Calculated properties

Al2 Te4 Zn1 (I-4) / r2SCAN+rVV10 / theoretical Eg: 2.05 eV
zircon-type HfSiO4 / HSE / theoretical Eg: 7.31 eV; vs experimental value: HfSiO4 (amorphous): band gap = 6.0 eV
zircon-type LuVO4 (I41/amd) / HSE / theoretical Eg: 4.59 eV; vs experimental value: band gap = 3.76 eV (optical absorption)
Ag1 F6 Ge1 Li1 (P-31c) / HSE / theoretical Eg: 4.62 eV
As1 Cu1 K2 (Cmcm) / HSE / theoretical Eg: 1.76 eV
N3 Sc1 Y2 (P-3m1) / G0W0 with spin-orbit coupling / theoretical Eg: 1.07 eV
ZnGeO3 (Pnma) / HSE / theoretical Eg: 4.01 eV
Ba1 Cu2 O2 (I41/amd) / HSE / theoretical Eg: 2.58 eV
kesterite Ag2ZnGeS4 (I-4) / HSE / theoretical Eg: 2.16 eV; vs experimental value: Ag2ZnGeS4 (phase not stated): band gap = 2.5 eV (powder)
Ga1 La3 O6 (Cmc21) / DD-r2SCANH with spin-orbit coupling / theoretical Eg: 6.49 eV
B2 Ca1 O6 Zr1 (R-3) / HSE / theoretical Eg: 6.27 eV
Ag2CdSnTe4 (I-42m) / HSE / theoretical Eg: 0.59 eV
Ca1 Cd2 S1 Se2 (Cmc21) / an optimally tuned hybrid with spin-orbit coupling / theoretical Eg: 3.30 eV
Al1 Te1 (R3m) / HSE / theoretical Eg: 1.52 eV
As1 Ge2 Mg2 P3 (C2) / HSE / theoretical Eg: 2.03 eV
Zn3BeS4 (I-42m) / evGW0 / theoretical Eg: 4.61 eV